Crystal & Symmetry & System & experiment & Method & Result \\
\hline
Li$_3$Ni$_2$RuO$_6$ & C2/m & - & - & HSE06 & theoretical minimum direct energy gap 2.25 eV; mass per unit volume 5.15 g/cc; ΔE vs. competing phases -2 meV/atom \\
PbPtF$_6$ & R$\bar{3}$m & - & - & r²SCAN & V/N 13.6 A^3/atom \\
Co$_2$V$_3$O$_5$(OH)$_3$ & R3 & - & - & r²SCAN & net magnetization 0.00 Bohr magnetons per atom \\
LaRh$_2$Sn & Cmcm & - & - & PBE & theoretical band-gap energy 0.00 eV \\
GdO(OH) & Pmn21 & compare: structure & - & PBEsol against the same structure & ΔE (PBEsol) with respect to the trial's reported lower-lying structure 32 meV/atom \\
Cs$_3$NiCl$_5$ & Cmcm & - & - & r²SCAN+U & highest magnetic moment on any atom 1.67 μB; saturation magnetic polarisation J$_s$ 0.00 T; lowest energy among non-FM spin configurations, referenced to FM -3 meV per magnetic atom \\
La$_2$FeO$_2$S$_2$ & Pccm & - & - & r²SCAN & highest magnetic moment on any atom 3.27 μB; saturation magnetic polarisation J$_s$ 0.00 T; lowest energy among non-FM spin configurations, referenced to FM -4 meV per magnetic atom \\
BaGa2GeSe6 & P1 & no spin & - & r²SCAN+rVV10 & E$_{form}$ -0.97 eV/atom \\
Na$_4$CuMn$_5$O$_{10}$ & P$\bar{1}$ & - & - & r²SCAN+U & mass per unit volume 4.59 g/cc; ΔE vs. competing phases 45 meV/atom \\
BaI$_2$O$_6$ & C2/c & - & - & PBE & V/N 19.8 A^3/atom \\
CoNbO4 & C2/m & - & - & PBE & theoretical band-gap energy 0.37 eV \\
K$_2$LiAlF$_6$ & P4/mmm & - & K2LiAlF6 (Fm-3m): volume 12.06 Å³/atom (diffraction) & r²SCAN & V/N 12.2 A^3/atom \\